GeSiC (P3m1) / r²SCAN / volume: 14 Å^3/atom
LaThN<sub>2</sub>I (P2<sub>1</sub>/m, monoclinic), at p = 3 GPa / PBEsol / volume: 24 Å^3/atom
GaAl2As3 (I-4m2), -2% uniaxial strain along [001] / optPBE-vdW / volume: 24 Å^3/atom
Li<sub>4</sub>SO<sub>3</sub>H<sub>4</sub> (Pm, monoclinic) / r²SCAN / volume: 10 Å^3/atom
Cu<sub>3</sub>AsSe<sub>4</sub> (I-42m, tetragonal), uniaxially strained by +0.8% along [001] / PET-OMAD-S (machine-learned potential) / volume: 21 Å^3/atom
LiZrRhPb (F-43m, cubic) / PET-MAD-S 1.6 (machine-learned potential) / volume: 17 Å^3/atom
IrGa<sub>2</sub> (Fm-3m, cubic) / optB88-vdW / volume: 18 Å^3/atom [experimental value: IrGa2 (Cmcm): volume = 15.32 Å³/atom (diffraction)]
Al<sub>6</sub>P<sub>3</sub>SbAs<sub>2</sub> (Cm, monoclinic) / HSE06 / volume: 23 Å^3/atom
KInO2 (P-3m1) / SevenNet-0 (machine-learned potential) / volume: 15 Å^3/atom
Hf5BN4 (I4/m) / AM05 / volume: 12 Å^3/atom
Pd2AuZn3 (P4/mmm), +1.5% biaxial strain in the (001) plane / vdW-DF3-opt1 / volume: 14 Å^3/atom
HgAlSF (P3m1, trigonal) / LDA / volume: 21 Å^3/atom